First-principles data

PBEsol gives ordered AlP0.5As0.5 (R3m, #160) (-1.5% biaxial strain parallel to (0001)) a static relative permittivity of 10.9. In the lab, unstrained GaN (wurtzite, P63mc) shows a static permittivity of 8.9. PBEsol predicts that hexagonal GaN (+3% biaxial strain parallel to (0001)) has a static relative permittivity of 11.3. PBE predicts that Li2SnF6 (lithium tin fluoride) (P-31m, #162) has a static relative permittivity of 7.9. PBEsol gives CsKMgS2 (cesium potassium magnesium sulfide) (P-4m2, #115) a static relative permittivity of 9.1. PBEsol predicts that ordered Cs0.5Rb0.5I (P-3m1, #164) has a static relative permittivity of 5.5. PBEsol predicts that ordered Ge0.5Si2.5N4 (I-4, #82) (under an applied pressure of 12 GPa) has a static relative permittivity of 9.9. r2SCAN+D3(BJ)-ATM predicts that WSeTe (P63mc) has a static relative permittivity of 13.7. Experimentally, Ti0.5Si0.5O2 (alloy) has a static permittivity of 23 (sol-gel film calcined at 600 C, 0.5 kHz to 13 MHz, approximate). PBEsol gives TiSiO4 (F-43m, #216) a static relative permittivity of 4.9. As measured, HfO2 (phase not stated) has a static permittivity of 25 (gate dielectric). PBE gives HfO2 (P42/nmc) (-3% biaxial strain in the (110) plane) (remark: doubtful) a static relative permittivity of 48.5. PBEsol gives hexagonal InGaO3 (P63/mmc, #194) (+1% biaxial strain parallel to (0001)) a static relative permittivity of 12.9. PBEsol gives thiogallate-type CdAl2S4 (under an applied pressure of 2 GPa) a static relative permittivity of 8.2. r2SCAN predicts that ordered Mg0.5Zn0.5O (Pmc21, #26) (+3% uniaxial strain parallel to [100]) has a static relative permittivity of 7.2. When SiO2 (P3121) is measured, the static permittivity is 4.68 (quartz, single crystal). PBEsol predicts that SiO2 (P3121, #152) has a static relative permittivity of 4.7. PBE predicts that LiTl2InF6 (Fm-3m) (-1% uniaxial strain along [001]) has a static relative permittivity of 31.6. PBE gives ordered Cs0.5K0.5Br (P-3m1, #164) (+1.5% biaxial strain parallel to (0001)) a static relative permittivity of 6.5. PBE gives ordered Mg0.25Zn0.75O (Pmm2, #25) (remark: doubtful) a static relative permittivity of 9.1. Experimentally, unstrained AlN (wurtzite, P63mc) has a static permittivity of 9.14 (quoted from earlier experiment). PBE gives w-AlN (+1.5% biaxial strain parallel to (0001)) a static relative permittivity of 9.0. When CaCO3 (R-3c) is measured, the static permittivity is 8 (calcite). PBEsol predicts that calcite CaCO3 has a static relative permittivity of 8.8. PBEsol gives LiPF6 (R-3) a static relative permittivity of 5.3. PBEsol predicts that B6P (R-3m, #166) (-1% biaxial strain parallel to (10-10)) has a static relative permittivity of 7.9. As measured, unstrained CdF2 (Fm-3m) has a static permittivity of 8.33 (300 K, at 0.1-10 MHz). PBEsol predicts that fluorite CdF2 (Fm-3m) (-4.5% uniaxial strain along [110], other dimensions held) has a static relative permittivity of 7.1. PBEsol gives vacancy-ordered double perovskite Cs2PtCl6 (Fm-3m, #225) (-0.5% uniaxial strain parallel to [111]) a static relative permittivity of 5.6. r2SCAN predicts that HfSi5N8 (R-3m) has a static relative permittivity of 19.5. r2SCAN predicts that ZrSiC2 (R3m) (+1.5% uniaxial strain along [0001]) has a static relative permittivity of 18.6.